EAM (force field) run on MgAg2 in Cmcm, at 12 GPa (remark: without LO-TO splitting) finished: top zone-centre optical mode = 373 1/cm
PET-MAD-S 1.6 (machine-learned potential) run on Cu2NF in P-4m2, -2.4% biaxial strain parallel to (001), zero out-of-plane strain finished: E(ε) − E(0) = 9.296 meV atom⁻¹, direction-averaged in-plane stress σip (positive for tension) = -5.704 GPa
GFN1-xTB (tight binding) run on β-Si3N4 (remark: without LO-TO splitting) finished: top zone-centre optical mode = 849 1/cm [experimental value: highest zone-centre phonon = 1047 cm⁻¹ (Raman)]
MACE-MPA-0 (machine-learned potential) run on double perovskite Ba2NiWO6 finished: average volume per atom = 13.8 Å³/atom [experimental value: volume = 13.11 Å³/atom (diffraction)]
DFT (PBEsol) run on Ta3Si3C5 in Cm, (001) in-plane biaxial strain of +2% finished: a = 4.626 Å, unit-cell edge length b = 10.22 Å, unit-cell parameter c = 5.459 Å, volumetric mass density = 9.607 g cm⁻³, average nearest-neighbor distance ⟨dNN⟩ = 1.938 Å, distance from silicon to the closest atom in its first coordination shell = 1.821 Å
PBE+D3 run on Li2PbAl in P4/mmm finished: ΔHf = -0.19 eV per atom
HSE06@PBE run on AlGaHfMoO8 in Cm, +2.4% biaxial strain parallel to (010), zero out-of-plane strain finished: calculated energy band gap = 3.53 eV
DFT (LDA) run on YScSi2O7 in C2 finished: me* = 1.75 m₀
DFT (PBE) run on Ti2HgC2 in P4mm finished: N(E) within ~0.2 eV of EF = 0.291 states/eV per atom
GFN1-xTB (tight binding) run on Bi5SbTe6 in P3m1, (0001) in-plane biaxial strain of -1.5% finished: E(ε) − E(0) = 2.514 meV atom⁻¹, direction-averaged in-plane stress σip (positive for tension) = -0.910 GPa
DFT (PBEsol) run on HfZrSe4, ultrathin sheet, uniaxial strain of +3% parallel to the shortest primitive vector, no Poisson relaxation finished: calculated energy band gap = 0.42 eV
DFT (r2SCAN) run on CdHgZn3S5 in R3m, -0.8% biaxial strain in the (0001) plane finished: a = 3.901 Å, unit-cell parameter c = 49.33 Å, volumetric mass density = 5.130 g cm⁻³, average nearest-neighbor distance ⟨dNN⟩ = 2.382 Å, distance from cadmium to the closest atom in its first coordination shell = 2.493 Å, longest Cd–neighbour distance in the first coordination sphere = 2.510 Å
DFT (LDA) run on CaHf2O5 in Cmcm finished: me* = 2.03 m₀
PET-OMat-S (machine-learned potential) run on In7P6As in Imm2 finished: ΔHf = -0.23 eV per atom
DFT (PBEsol) run on Ni2Ge in P6_3/mmc, at 3 GPa finished: average volume per atom = 11.3 Å³/atom
DFT (PBE) run on NbWCN in P3m1, (0001) in-plane biaxial strain of +2.4% finished: average volume per atom = 11.3 Å³/atom
DFT (r2SCAN) run on Sr2Pd2In in C2/c, +4.5% biaxial strain parallel to (100), zero out-of-plane strain finished: average nearest-neighbor distance ⟨dNN⟩ = 2.995 Å, distance from indium to the closest atom in its first coordination shell = 2.822 Å, longest In–neighbour distance in the first coordination sphere = 2.833 Å
SevenNet-l3i5 (machine-learned potential) run on Li2In2Sn2Sb3As in Fmm2 finished: ΔHf = -0.14 eV per atom
MACE-MPA-0 (machine-learned potential) run on ZrSi5C5Sn in P3m1 (remark: without LO-TO splitting) finished: top zone-centre optical mode = 794 1/cm
PBE0@PBE run on GaTe, ultrathin sheet finished: ionization energy = 5.61 eV
WC run on Hf2Te2P, ultrathin sheet finished: N(E) within ~0.2 eV of EF = 0.330 states/eV per atom
DFT (PBE) run on TiSiO4 in Pnc2, (001) in-plane biaxial strain of -3% finished: calculated Eg (direct) = 2.864 eV
DFT (r2SCAN) run on ZrSSe, ultrathin sheet finished: calculated energy band gap = 1.12 eV
DFT (r2SCAN) run on MgGeNAs in P3m1 finished: minimum optical phonon frequency ω_min at the Γ point (imaginary modes negative) = 131.2 1/cm